DFT-r2SCAN predicts that MnTe [No. 194] has a calculated direct band gap of 0.904 eV. Experimentally, MnTe (P63/mmc) has a smallest direct gap of 1.3 eV (NiAs type, approximate).

evGW@r2SCAN gives AlSH [No. 1] (fixed GaSH cell) a calculated direct band gap of 4.842 eV.

DFT-PBEsol gives CaV2O6 [No. 12] (ε_[010] = -1%, uniaxial) a calculated direct band gap of 2.842 eV.

mTASK predicts that C2H6Zn [No. 14] (at p = 3 GPa) has a calculated direct band gap of 6.239 eV.

GW (G0W0@r2SCAN) gives C10HgMn2O10 [No. 2] a calculated direct band gap of 4.567 eV.

r2SCAN+D3(BJ) predicts that C7H10O5 [P21] has a calculated direct band gap of 5.090 eV.

rVV10 predicts that C6H6N4O2 [No. 2] ((100)-plane biaxial strain: +1%) has a calculated direct band gap of 2.409 eV.

DFT-HSE06 gives Ba2ZnAsBi [No. 11] ((010)-plane biaxial strain: -1%) a calculated direct band gap of 0.837 eV, a strain energy of 1.356 meV/atom and a ⟨σ∥⟩ (tension positive) of -0.543 GPa.

DFT-HSE06 gives pyrochlore Bi2Sn2O7 a calculated direct band gap of 4.240 eV.

GLLB-SC gives Ca3SnF2 [No. 63] (at p = 2 GPa) a calculated direct band gap of 2.199 eV.

rVV10 gives GeSnSSe [No. 25] a calculated direct band gap of 0.704 eV.

WC predicts that SrSnF6 [No. 148] has a calculated direct band gap of 5.701 eV.

r2SCAN+D3(BJ) predicts that C4H9NO4Se [Pc] (at 1.5 GPa) has a calculated direct band gap of 4.187 eV.

HSE06+D3 predicts that C10H10O2S2 [No. 15] has a calculated direct band gap of 4.784 eV and a mh* (harmonic average over directions) of 3.832 m_0.

DFT-HSE06 predicts that La2SSe2 [No. 12] has a calculated direct band gap of 2.749 eV.

DFT-HSE06 gives Sn7STe6 [No. 12] (fixed Pb7STe6 cell) a calculated direct band gap of 0.463 eV.

evGW0@r2SCAN gives Ga2Te5 [No. 87] (ε_[100] = +3%, uniaxial) a calculated direct band gap of 1.993 eV. Experiment gives Ga2Te5 (I4/m) a smallest direct gap of 1.36 eV (film, optical absorption corrected for scattering).

M08-SO gives B3 BeTe a calculated direct band gap of 6.400 eV. Experimentally, it has a smallest direct gap of 4.1 eV (zinc blende, 300 K, optical reflection).

HSE03 predicts that Cu2SrSe2 [No. 164] has a calculated direct band gap of 1.571 eV and a mh* (harmonic average over directions) of 0.296 m_0.

rev-vdW-DF2 gives TiNBr [No. 166] a calculated direct band gap of 1.154 eV.

CAM-B3LYP gives YLuAl2O6 [No. 164] a calculated direct band gap of 8.994 eV.

DFT-HSE06 gives Ga4As3Sb [No. 215] a calculated direct band gap of 0.781 eV. When GaAs0.75Sb0.25 (alloy, F-43m) is measured, the band gap is 1.08 eV (film, 300 K, photoemission).

DFT-HSE06 gives V2O5 [No. 55] (strained +4.5% in shear between [010] and [001]) a calculated direct band gap of 2.579 eV. When unstrained V2O5 (Pmmn) is measured, the smallest direct gap is 2.3 eV (powder, diffuse reflectance).

DFT-PBEsol predicts that Ca2HfTiO6 [No. 87] (at p = 1.5 GPa) has a calculated direct band gap of 2.962 eV.